Calculated properties

crystal	space group	system	lab value	functional	remark	result
CuAgGa$_{2}$S$_{2}$Se$_{2}$	P1	-	-	r²SCAN	-	softest optical mode frequency at q = 0 (negative if unstable) 48.07 cm^-1
yttrium indium oxide	P6$_{3}$/mmc	-	YInO3 (P63cm): band gap 3.8 eV (powder, diffuse reflectance edge)	PBEsol	-	theoretical bandgap 2.1 eV
CoNiCuAl$_{3}$	P3m1	+1.6% (11$\bar{2}$0) biaxial strain, out-of-plane dimension fixed	-	LDA	-	electronic DOS in a window of about ±0.2 eV centered on the Fermi energy 0.418 states/eV per atom
GaAl6P7	I-4m2	-	-	PBEsol	doubtful	m$_{e}$* 0.33 m0
Rb4OCl2	I4/mmm	-	-	PBEsol	-	theoretical E$_{g}$^dir 0.550 eV
MgPb$_{3}$Sn$_{2}$Se$_{6}$	P3m1	shear strain of +3.6% between the [11$\bar{2}$0] and [1$\bar{1}$00] directions	-	PET-OMAD-S (machine-learned potential)	-	energy difference ΔE with respect to the unstrained lattice 2.614 meV per atom; shear component of the stress tensor 0.867 GPa
AuBa<sub>2</sub>N	R-3m, rhombohedral	-	-	PET-MAD-S 1.6 (machine-learned potential)	-	atomic volume 28 A^3/atom
KCd2InTe2Se2	Fmm2	-	-	MACE-MPA-0 (machine-learned potential)	doubtful: the cell and its end members may not have kept one structure	enthalpy of mixing ΔH$_{mix}$ from the I$\bar{4}$2m end members KCd$_{2}$InSe$_{4}$ and KCd$_{2}$InTe$_{4}$ -5.834 meV per atom
Zr$_{3}$CoPtNiAl$_{3}$	P$\bar{6}$	-	-	MACE-MPA-0 (machine-learned potential)	-	E$_{f}$ -0.8 eV atom⁻¹
Mg$_{2}$CdZn$_{2}$O$_{5}$	I$\bar{4}$m2	-	-	PBEsol	-	bulk modulus B$_{0}$ 126 GPa
LiRh$_{2}$NiC	P4/mmm	at the lattice parameters of MgRh$_{2}$NiC	-	MS1	-	electronic DOS in a window of about ±0.2 eV centered on the Fermi energy 0.414 states/eV per atom; spin polarisation near the Fermi level -53.85 %; maximum spin magnetic moment on a single atom 0.569 Bohr magnetons
MoSbBi	I4/mmm	at p = 1 GPa	-	vdW-DF-cx	-	electronic DOS in a window of about ±0.2 eV centered on the Fermi energy 0.581 states/eV per atom
LiCuAl$_{2}$O$_{4}$	R$\bar{3}$m	superlattice with 1/1 periodicity	-	r²SCAN	-	theoretical bandgap 2.2 eV
HgSnZn2Te4	I-4	-	-	r²SCAN	-	atomic volume 34 A^3/atom
Pd$_{2}$Si$_{3}$	P6$_{3}$/mmc	at the lattice parameters of Ni$_{2}$Si$_{3}$	-	PBEsol	-	electronic DOS in a window of about ±0.2 eV centered on the Fermi energy 0.216 states/eV per atom
YCo2NiB	P4/mmm	-	-	PBEsol	without LO-TO splitting	highest Γ-point phonon frequency 629 cm^-1